* TiVO$_{4}$ [Pc], +1.5% uniaxial strain along [001]: DFT-PBE density of states N(E) averaged over approximately E$_{F}$ ± 0.4 eV 0.346 states/eV per atom, electron spin polarization in an energy window around E$_{F}$ 90.05 %, largest on-site spin moment 0.752 μB, strain energy per atom 1.402 meV/atom, uniaxial stress (+ tensile, − compressive) 2.992 GPa
* LiCoSn4 [I4/mcm]: DFT-PBE cell volume per atom 20.6 Å3/atom
* SnGeSeTe [P4/mmm]: DFT (LDA) bulk elastic modulus 58 GPa
* LiIrIn$_{2}$ [Fm$\bar{3}$m]: PET-MAD-S 1.6 (machine-learned potential) cell volume per atom 17.0 Å3/atom [expt.: volume = 16.88 Å³/atom (diffraction)]
* WP [F$\bar{4}$3m]: DFT-PBEsol density of states N(E) averaged over approximately E$_{F}$ ± 0.2 eV 1.411 states/eV per atom, Fermi-surface average of v$_{F}$ 3.371 10⁵ m/s, E − E(WC-type) 1126 meV/atom
* WMo2N3 [P-6m2], +1% biaxial strain in the (11-20) plane: DFT-r2SCAN out-of-plane strain normal to (11$\bar{2}$0) -0.746 %
* Ti$_{3}$Nb$_{2}$C$_{2}$N$_{3}$ [Imm2]: MACE-MPA-0 (machine-learned potential) E$_{f}$ -1.20 eV per atom
* In$_{3}$Al$_{2}$GaSe$_{6}$, isolated sheet, +0.75% uniaxial strain along a shortest lattice vector: DFT-PBE strain energy per atom 0.292 meV/atom, σ$_{2D}$ (uniaxial, tensile positive) 0.402 N/m
* Bi2S3 [Pnma], -1% uniaxial strain along [010]: DFT (LDA) CBM effective mass 0.43 m_e [expt.: Bi2S3 (Pnma): electron mass = 0.76 m_e (polycrystal, 3.4e+19 carriers per cm³, 295 K)]
* TiTaCSi [R3m]: RPBE (remark: doubtful: it includes the strain energy of another functional's geometry) E$_{f}$ -0.57 eV per atom
* PbLaAlO$_{4}$ [I4mm]: DFT-r2SCAN Voigt–Reuss–Hill shear modulus 55.92 GPa, VRH Young's modulus 150.0 GPa, elastic constant C$_{11}$ 254.9 GPa, elastic constant C$_{12}$ 107.7 GPa, elastic constant C$_{13}$ 120.6 GPa
* HfGeO$_{4}$ [I$\bar{4}$m2]: GW (G₀W₀@PBE) theoretical E$_{gap}$ 4.44 eV
* ThCr2Si2-type BaPd2As2 [I4/mmm]: DFT-PBE density of states N(E) averaged over approximately E$_{F}$ ± 0.2 eV 0.461 states/eV per atom
* Al$_{2}$SeS, isolated sheet, +6% biaxial strain in its plane: r2SCAN+D4 E$_{vac}$ − E$_{VBM}$ 5.97 eV
* ordered In$_{0.5}$Al$_{0.5}$GaS$_3$ [#8], uniaxial strain ∥ [010]: +1.5%, transverse dimensions constant: DFT-PBEsol strain energy per atom 1.813 meV/atom, uniaxial stress (+ tensile, − compressive) 2.088 GPa
* Bi2Ru2O7 [Fd-3m]: DFT (LDA) cell volume per atom 12.0 Å3/atom
* Ni$_{4}$Sn$_{3}$Si [Pm], +1.5% biaxial strain in the (010) plane: DFT-r2SCAN cell volume per atom 15.7 Å3/atom
* WMoS4, sheet, +3% uniaxial strain in its plane, at right angles to a shortest lattice vector: Stillinger-Weber (force field) wavenumber of the lowest-lying optical phonon at the Brillouin zone centre (negative if imaginary) 138.9 cm-1
* HfNb2Mo3N6 [P3m1], +1.5% uniaxial strain along [1-100]: DFT-r2SCAN lattice constant a 2.940 Å, c 17.23 Å, theoretical density 9.580 g cm⁻³, average nearest-neighbor distance 2.205 Å, minimum distance from Mo to its nearest neighbors 2.189 Å, distance from Mo to its farthest first-shell neighbor 2.211 Å
* YGa$_{3}$N$_{4}$ [Pm$\bar{3}$m], on the lattice of ScGa3N4: SevenNet-0 (machine-learned potential) bulk elastic modulus 339 GPa
* MgIn$_{3}$ [Pm$\bar{3}$m]: DFT-r2SCAN density of states N(E) averaged over approximately E$_{F}$ ± 0.2 eV 0.357 states/eV per atom, Fermi-surface average of v$_{F}$ 13.65 10⁵ m/s
* InSc2AlN4 [P-4m2], -2.25% uniaxial strain along [100]: GW (G₀W₀@PBE) theoretical lowest direct band-gap energy E$_{dir}$ 2.442 eV
* CoNiTi$_{2}$O$_{6}$ [R3], +1.5% uniaxial strain along [0001]: DFT-PBEsol largest on-site spin moment 2.502 μB, strain energy per atom 1.227 meV/atom, uniaxial stress (+ tensile, − compressive) 2.960 GPa, density of states N(E) averaged over approximately E$_{F}$ ± 0.2 eV 0.699 states/eV per atom, electron spin polarization in an energy window around E$_{F}$ -100 %
* MgSiN$_{2}$ [P3m1], at 3 GPa: HSE06@PBE theoretical E$_{gap}$ 2.99 eV [expt.: MgSiN2 (wurtzite-type superstructure, orthorhombic, Pna21) at ambient pressure: band gap = 5.6 eV (powder, X-ray absorption and emission spectroscopy)]